Computed values

Formula & Space group & System & Method & Remark & Calculated bandgap [eV] & measured \\
\hline
Na₄TeO₅ & P1̄, triclinic & - & PBE0@PBE & - & 4.35 & - \\
nantokite (CuCl) & - & uniaxial strain ε = -2% along [001] & GFN1-xTB (tight binding) & - & 1.75 & unstrained CuCl (F-43m): band gap 3.31 eV \\
Si₃C & R3m, rhombohedral & external pressure of 10 GPa & GFN1-xTB (tight binding) & doubtful: it relaxed to a cell whose proportions differ from the given one's by over 8% & 0.00 & - \\
HfSiCSn & P3m1, trigonal & - & PBE & - & 0.00 & - \\
BAl₂As₂Sb & Cm, monoclinic & - & HSE06@PBE & doubtful: the step to a band edge, which was taken from another method's bands, may not hold here & 0.66 & - \\
CdI2 & R-3m & - & PBE0@PBE & - & 3.60 & CdI2 (phase not stated): band gap 3.48 eV \\
Cd3ZnS4 & P3m1 & +1.2% biaxial strain in the (0001) plane & mBJ & - & 2.93 & - \\
Sc₂InN₃ (scandium indium nitride) & P3̄m1, trigonal & - & HSE06 & - & 1.48 & - \\
tetragonal PtS & - & under biaxial strain of +0.75% in the (001) plane & PBE0@PBE & - & 2.35 & PtS (tetragonal, B17, P42/mmc): band gap 0.64 eV (polycrystal, thermal gap, p-type) \\
Sr₂ZrTiO₆ (strontium zirconium titanium oxide) & I4/m, tetragonal & - & r²SCAN & - & 3.20 & - \\
Fe13Co3 & P4/mmm & - & AM05 & - & 0.00 & - \\
Mg₂Zn₂TeSe₃ & Fmm2, orthorhombic & under biaxial strain of -1.5% in the (001) plane & HSE06@PBE & - & 2.39 & - \\
Al₂NP & Pmn2₁, orthorhombic & - & PBEsol & doubtful: the gap is so narrow that the bands may be crossed or inverted & 0.14 & - \\
MgSn₅O₆ (magnesium tin oxide) & P4mm, tetragonal & under biaxial strain of -1.5% in the (001) plane & rev-vdW-DF2 & - & 0.51 & - \\
CoSi & P63/mmc & - & WC & - & 0.00 & - \\
ordered Sn₀.₅Ge₀.₅O₂ & P4̄2₁m, tetragonal & - & PBEsol & - & 0.60 & - \\
Nb4VCr2N7 & C2/m & - & r²SCAN & - & 0.00 & - \\
Na₂SnPbI₆ (sodium tin lead iodide) & P4/mmm, tetragonal & - & GW (G0W0 from PBE) & - & 0.99 & - \\
La₂Sb (lanthanum antimonide) & I4/mmm, tetragonal & (001) plane strained biaxially by +1.6%, remaining dimensions unchanged & PBE & - & 0.00 & unstrained La2Sb (I4/mmm): band gap 0 eV (a metal, no gap) \\
PbFCl-type LaSF & - & - & revPBE & - & 1.46 & band gap 2.8 eV (optical absorption edge) \\
Mn₃Pt intermetallic & P4̄m2, tetragonal & under biaxial strain of -2.25% in the (001) plane & LDA & - & 0.00 & unstrained Mn3Pt (cubic L1_2, Pm-3m): band gap 0 eV (metallic, no gap) \\
ordered Mg₀.₅Zn₀.₅Te & P3m1, trigonal & - & PBE0 & - & 2.76 & - \\
In₃GaSbP₃ & R3m, rhombohedral & (0001) plane strained biaxially by -1.5%, remaining dimensions unchanged & LDA & doubtful: the gap is so narrow that the bands may be crossed or inverted & 0.09 & - \\
GeBiSbSe4 & - & sheet & HSE06@PBE & - & 0.54 & - \\
LiZrPt₂ intermetallic & Fm3̄m, cubic & external pressure of 4 GPa & PBE & - & 0.00 & - \\
AlB5N6 & P-62m & +1.5% uniaxial strain along [1-100] & HSE06@PBE & - & 5.17 & - \\
rhombohedral Bi₂Se₃ & R3̄m, rhombohedral & - & HSE06 & - & 0.58 & band gap 0.27 eV (tetradymite, 298 K) \\
SnCdSeTe & Pm, monoclinic & in the SnGeSeTe lattice & r²SCAN & - & 0.00 & - \\
Ti₃C₂ (titanium carbide) & R3m, rhombohedral & under biaxial strain of +3% in the (0001) plane & WC & - & 0.00 & - \\
MgZnGe₂O₆ & R3, rhombohedral & - & HSE06@PBE & - & 4.82 & - \\
Sc₂InGaSe₆ (scandium indium gallium selenide) & R3, rhombohedral & under biaxial strain of +2% in the (0001) plane & GLLB-SC & - & 1.57 & - \\
ordered Ge₀.₅Si₀.₅O₂ & Cmmm, orthorhombic & uniaxial strain ε = +2% along [100] & HSE06@PBE & - & 4.93 & - \\